compound & space group & theory & volume [Å³/atom] & experimental value \\
\hline
BaEr$_{2}$Te$_{4}$ & Pnma, no. 62 & r2SCAN+rVV10 & 34.5 & volume 34.43 Å³/atom (diffraction) \\
MgMnTi$_{2}$O$_{6}$ & R3, no. 146 & r²SCAN & 10.5 & - \\
La$_{3}$B$_{2}$N$_{5}$ & P2$_{1}$/c, no. 14 & r²SCAN & 13.7 & volume 13.70 Å³/atom (diffraction) \\
PrY7V8O32 & I-4 & r²SCAN & 12.0 & - \\
YW$_{15}$Rh$_{48}$ & Fmm2, no. 42 & PBEsol & 14.0 & - \\
La$_{3}$Pt$_{8}$Ga$_{3}$ & C2/m, no. 12 & r²SCAN & 19.6 & - \\
Mg$_{2}$CdO$_{3}$ & P$\bar{3}$m1, no. 164 & r²SCAN & 10.6 & - \\
La$_{4}$PbSb$_{2}$ & I$\bar{4}$2d, no. 122 & r2SCAN+rVV10 & 33.1 & - \\
MgNi$_{3}$Rh$_{3}$P$_{4}$ & P$\bar{6}$m2, no. 187 & r²SCAN & 12.8 & - \\
La2Mg3Sn4 & Cmce & r²SCAN & 26.6 & - \\
AuSn$_{3}$ & I$\bar{4}$2m, no. 121 & r2SCAN+rVV10 & 24.4 & - \\
YCuIn2 & Cmcm & r2SCAN+rVV10 & 21.1 & - \\